{"formula": "Sr-Sn-Bi compound Sr5Sn2Bi", "sg": "I4/mcm", "xc": "r²SCAN+rVV10", "heat of formation [eV per atom]": -0.89}
{"formula": "PrPO4", "sg": "I41/amd", "xc": "DFT (r2SCAN)", "V/N [Å³ per atom]": 13.4, "observed": "PrPO4 (P21/c): volume 12.30 Å³/atom (diffraction)"}
{"formula": "W(N3)6 (11-21) surface", "sg": "P-3", "xc": "r²SCAN+rVV10", "remark": "perhaps lowered by a distortion", "surface formation energy [J/m2]": 0.14}
{"formula": "Pb3CuGe5O14", "sg": "C2/c", "xc": "a learned potential, on slabs that it relaxed and DFT didn't", "area-weighted surface energy of the Wulff shape (MLIP-relaxed slabs, no DFT relaxation) [J/m2]": 0.94, "relative area of the predominant {hkl} family on the equilibrium crystal shape (ECS), from MLIP-optimized slabs without DFT reoptimization [%]": 35, "equilibrium morphology flatness from MLFF-optimised slabs without DFT re-optimisation": 1.02, "equilibrium morphology elongation (slabs optimised with an ML potential, not with DFT)": 1.15, "equilibrium morphology sphericity (slabs optimised by ML potential, not by DFT)": 0.92}
{"formula": "SmPd3S4", "sg": "Pm-3n", "case": "(110) surface", "xc": "DFT (r2SCAN)", "surface formation energy [J/m2]": 0.90}
{"formula": "B2 YPd", "xc": "DFT (r2SCAN)", "net spin moment [μB/atom]": 0.00}
{"formula": "Tm-Al compound Tm3Al4", "sg": "Cmcm", "xc": "DFT (r2SCAN)", "remark": "4f moments left out", "net spin moment [μB/atom]": 0.00}
{"formula": "Pt2In2O7", "sg": "Fd-3m", "xc": "DFT (r2SCAN)", "V/N [Å³ per atom]": 11.3}
{"formula": "Fe8PdGa7Te8O48", "sg": "C2", "xc": "hybrid DFT (HSE06)", "calculated energy band gap [eV]": 1.87}
{"formula": "Ti4CO", "sg": "I-4m2", "xc": "DFT (r2SCAN)", "ρ [g/cm3]": 4.72, "energy relative to the most stable decomposition products [meV/atom]": 37, "energy of cohesion [eV per atom]": 6.22, "total DOS at the Fermi energy [per eV per atom]": 0.46}
{"formula": "perovskite CaSnO3", "xc": "hybrid DFT (HSE06)", "minimum vertical separation between the two lowest conduction bands near the CBM (HSE06, up to 5 eV) [eV]": 2.62}
{"formula": "Sc4TeS2", "sg": "Cmcm", "xc": "DFT (PBEsol)", "rigidity modulus [GPa]": 34, "Young's modulus [GPa]": 92}
{"formula": "calcium bismuth molybdenum oxide Ca16BiMo15O48", "sg": "P1", "xc": "r²SCAN+U", "bulk modulus K [GPa]": 168}
{"formula": "chalcopyrite AgInSe2", "xc": "r²SCAN+rVV10", "ρ [g/cm3]": 5.71, "energy relative to the most stable decomposition products [meV/atom]": -19, "energy of cohesion [eV per atom]": 3.29, "observed": "density 5.81 g/cm³ (chalcopyrite, X-ray), cohesive energy 3.122 eV per atom (heat of atomization)"}
{"formula": "Y2CuGeBi", "sg": "P63/mmc", "xc": "DFT (r2SCAN)", "bulk modulus K [GPa]": 78}
{"formula": "tantalum vanadium carbide TaV2C", "sg": "Cmcm", "xc": "DFT (r2SCAN)", "heat of formation [eV per atom]": -0.44}
{"formula": "Bi2SbTe2", "sg": "C2/m", "xc": "r²SCAN+D4", "heat of formation [eV per atom]": -0.15}
{"formula": "KAsSe2 (1 1 -1) surface", "sg": "Cc", "xc": "DFT (r2SCAN)", "surface formation energy [J/m2]": 0.18}
{"formula": "lanthanum indium oxide La4In2O", "sg": "I4/mmm", "xc": "r²SCAN+rVV10", "heat of formation [eV per atom]": -1.25}
{"formula": "SrLaNi8B2", "sg": "P6/mmm", "xc": "DFT (r2SCAN)", "ρ [g/cm3]": 7.76, "energy relative to the most stable decomposition products [meV/atom]": 1, "energy of cohesion [eV per atom]": 4.91, "total DOS at the Fermi energy [per eV per atom]": 0.31}
{"formula": "thallium zirconium telluride TlZrTe2", "sg": "P-3m1", "case": "(0001) face", "xc": "r²SCAN+rVV10", "workfunction [eV]": 3.03}
{"formula": "Y4Se5S (1 0 0) surface", "sg": "C2/m", "xc": "r²SCAN+rVV10", "surface formation energy [J/m2]": 0.55}
{"formula": "Ba3Tc2O8", "sg": "R-3m", "case": "(10-11) surface", "xc": "DFT (r2SCAN)", "surface formation energy [J/m2]": 0.56}
{"formula": "zinc molybdenum oxide Zn2Mo3O8", "sg": "P6_3mc", "case": "Ag dopant on a Zn site", "xc": "the study of a defect (r²SCAN, against HSE06's band edges)", "defect formation energy E_f (EF at midgap, most favorable chemical potentials) [eV]": 2.25}
{"formula": "scandium iron germanide Sc4Fe4Ge7", "sg": "I4/mmm", "xc": "DFT (r2SCAN)", "largest site-resolved magnetic moment [μ_B]": 2.34, "saturation magnetisation μ_0M_s [T]": 0.00, "spin polarization ratio at the Fermi energy (absolute value) [%]": 0.00, "FM stabilisation energy against the most favourable competing order [meV per magnetic atom]": -41}
{"formula": "calcium tin fluoride CaSnF6", "sg": "R-3", "case": "(01-12) face", "xc": "HSE06, as a correction to r²SCAN+rVV10", "HSE06 depth of the valence band maximum below the vacuum level [eV]": 11.74, "HSE06 electron affinity of the most stable surface [eV]": 3.62}
{"formula": "MAX-phase Ti2GaN", "xc": "DFT (r2SCAN)", "degree of elongation of the equilibrium particle shape": 1.41, "flatness of the minimum-surface-energy crystal shape": 1, "area fraction of the dominant facet family in the Wulff shape [%]": 45, "mean surface energy of the equilibrium morphology [J/m2]": 2.008, "energy of formation for a particle 5 nanometres in size [eV per atom]": -1.117, "sphericity of the Wulff shape": 0.93}
{"formula": "thallium cadmium tin telluride Tl2CdSnTe4", "sg": "I-42m", "xc": "r²SCAN+rVV10", "V/N [Å³ per atom]": 32.7, "observed": "volume 32.02 Å³/atom (175 K, diffraction)"}
{"formula": "L12 Cu3Al", "xc": "DFT (r2SCAN)", "V/N [Å³ per atom]": 12.0}
{"formula": "wurtzite MgSe", "sg": "P63mc", "case": "(11-20) surface", "xc": "r²SCAN+rVV10", "surface formation energy [J/m2]": 0.60}
{"formula": "lanthanum zinc oxide La3ZnO", "sg": "Cmcm", "case": "(1 5 0) face", "xc": "r²SCAN+rVV10", "surface formation energy [J/m2]": 1.04}
{"formula": "scandium titanium oxide Sc2Ti2O7", "sg": "C2/m", "case": "(2 0 -1) face", "xc": "r²SCAN+rVV10", "surface formation energy [J/m2]": 1.24}